First-principles data

With PBEsol, we obtain for orthorhombic InGa$_3$N$_4$ (space group #38) a volume of 12.4 Å³/atom.

With PBEsol, we obtain for monoclinic Zr$_3$NbMo$_2$N$_6$ (space group #8) (-0.5% (010) biaxial strain) a volume of 11.1 Å³/atom.

With PBEsol, we obtain for L12 Fe$_3$Ni (space group #221) (-3.6% biaxial strain in (111), no Poisson relaxation) (remark: doubtful) a mean Fermi velocity of 2.400 10⁵ m/s and an energy relative to the unstrained cell of 44.63 meV/atom.

With PBE+D3(BJ), we obtain for hexagonal TaSSe (space group #186) (at the lattice parameters of ReSSe) a computed band gap of 0.00 eV. In the lab, unstrained TaSSe (phase not stated) shows a band gap of 0 eV (a metal, no gap).

Calculations on hexagonal BaMnS$_3$ (space group #194) with LDA yield a net moment of 0.58 μB/atom.

Calculations on monoclinic AgCuCr$_2$O$_4$ (space group #12) with WC+U (remark: doubtful) yield a hole mass (harmonic mean over directions) of 2.987 m_e.

With LDA, we obtain for tetragonal TiO$_2$ (space group #137) (at the lattice parameters of HfO$_2$) (remark: without LO-TO splitting) a top optical phonon of 589 cm-1. In the lab, unstrained TiO2 (rutile, P42/mnm) shows a highest zone-centre phonon of 826 cm⁻¹ (B2g, highest Raman-active mode).

Calculations on orthorhombic CuBrCl (space group #44) with rev-vdW-DF2 yield a net moment of 0.19 μB/atom.

Calculations on tetragonal Na$_3$AsSe$_4$ (space group #114) with HSE06@PBE yield a computed smallest direct gap of 1.271 eV.

Calculations on Ir2NbMoO8 (space group Pm) with PBE yield a density of 8.503 g/cm³, a mean distance to the nearest neighbour of 1.989 Å, a lattice constant a of 4.661 Å, a lattice constant b of 3.161 Å, a lattice constant c of 9.293 Å and a β of the conventional cell of 90.19 °.

Calculations on monoclinic CoAu$_2$AgSn$_4$ (space group #10) (ε_[010] = +1%, uniaxial) with PBEsol yield a computed band gap of 0.00 eV.

Calculations on monoclinic W$_2$SeTe$_3$ (space group #6) with LDA yield a density of states within about 0.4 eV of the Fermi level of 0.279 states/eV per atom.

With LDA, we obtain for GaBAsSb (space group R3m) (on the lattice of InBAsSb) a density of states within about 0.2 eV of the Fermi level of 0.402 states/eV per atom and a mean Fermi velocity of 7.624 10⁵ m/s.

Calculations on SnBi4Te7 (space group P-3m1) with vdW-DF-C09 yield a computed smallest direct gap of 0.355 eV.

Calculations on monoclinic Zn$_{10}$SSe$_8$Te (space group #8) (-3% (001) biaxial strain) with PBEsol yield an energy relative to the unstrained cell of 16.02 meV/atom and a mean in-plane stress, positive in tension of -3.690 GPa.

With r2SCAN, we obtain for orthorhombic Hf$_3$SiO$_8$ (space group #71) (remark: doubtful) a lattice constant a of 6.175 Å, a lattice constant b of 6.563 Å, a lattice constant c of 6.627 Å and a mean distance from the Hf site to its 6 nearest neighbours of 2.070 Å.

With r2SCAN, we obtain for tetragonal perovskite SrRuO$_3$ (space group #140) a density of states within about 0.2 eV of the Fermi level of 0.255 states/eV per atom, a spin polarisation near the Fermi level of -87.24 % and a largest spin moment on one atom of 1.428 μB. In experiments on SrRuO3 (Pnma), the ordered moment is 1.4 μB (for Ru, at a low temperature, by neutron diffraction, on a powder).

Calculations on orthorhombic W$_2$IrPt (space group #25) (-2.25% biaxial strain in (100), no Poisson relaxation) with PBEsol yield a density of states within about 0.2 eV of the Fermi level of 0.459 states/eV per atom, a mean Fermi velocity of 5.445 10⁵ m/s, an energy relative to the unstrained cell of 42.95 meV/atom and a mean in-plane stress, positive in tension of -21.68 GPa.

With MACE-MPA-0 (machine-learned potential), we obtain for orthorhombic Mn$_3$Fe$_2$Ni (space group #25) a lowest optical phonon at the zone centre (negative if imaginary) of 82.80 cm⁻¹.

Calculations on elpasolite Cs2LiLaCl6 (space group Fm-3m) with LDA yield an energy of formation of -2.35 eV/atom.

With SevenNet-l3i5 (machine-learned potential), we obtain for tetragonal In$_2$SbP (space group #115) an energy of formation of -0.16 eV/atom.

Calculations on hematite (Fe$_2$O$_3$) (+4.5% (0001) biaxial strain) with PBE yield a net moment of 0.00 μB/atom. Experimentally, unstrained Fe2O3 (α (hematite), R-3c) has a saturation moment per atom of 0.002 μB (in a saturating field, along perpendicular to [111], weak ferromagnetic moment of canted antiferromagnet).

Calculations on trigonal SrCdZnAs$_2$ (space group #156) (+1% (0001) biaxial strain) with r²SCAN+D4 yield an energy relative to the unstrained cell of 1.754 meV/atom and a mean in-plane stress, positive in tension of 1.149 GPa.

With PBEsol, we obtain for 6H-SiC (space group #186) a hole mass (harmonic mean over directions) of 0.624 m_e. When SiC (P63mc) is measured, the hole mass is 1 m_e (6H).

Calculations on WCr3Al2C2 (space group P3m1) with r²SCAN+rVV10 yield a density of states within about 0.2 eV of the Fermi level of 0.692 states/eV per atom.

Calculations on InVP2Br2 (space group P-6m2, #187) with PBE+D3(BJ) yield a lattice constant a of 3.670 Å, a lattice constant c of 11.75 Å, a density of 4.698 g/cm³ and a mean distance to the nearest neighbour of 2.604 Å.

With PBE, we obtain for Mn4Al11 (space group P-1) a net moment of 0.07 μB/atom.

Calculations on monoclinic GaAl$_2$BP$_4$ (space group #6) (-2% (001) biaxial strain) with PBE yield a volume of 17.9 Å³/atom.

With PBE, we obtain for Ge2SSe (space group Pmn21) a computed band gap of 0.83 eV. When Ge2SSe (alloy, Pnma) is measured, the band gap is 1.28 eV (optical absorption).

With PBEsol, we obtain for cubic Be$_4$ReGa (space group #216) (ε_[111] = +2%, uniaxial) a volume of 9.8 Å³/atom.

Calculations on orthorhombic WNbGe$_2$Si$_2$ (space group #38) with PET-OMAD-S (machine-learned potential) yield a shear modulus (Hill average) of 130.1 GPa, a Young's modulus (Hill average) of 312.9 GPa, a Poisson's ratio (Hill average) of 0.202, a longitudinal speed of sound in a polycrystal of 6.205 km/s, a transverse speed of sound in a polycrystal of 3.792 km/s and an elastic Debye temperature of 509.8 K.

Calculations on LiAu2 (space group P-3m1) with PBEsol yield a density of states within about 0.2 eV of the Fermi level of 0.253 states/eV per atom and a mean Fermi velocity of 11.93 10⁵ m/s.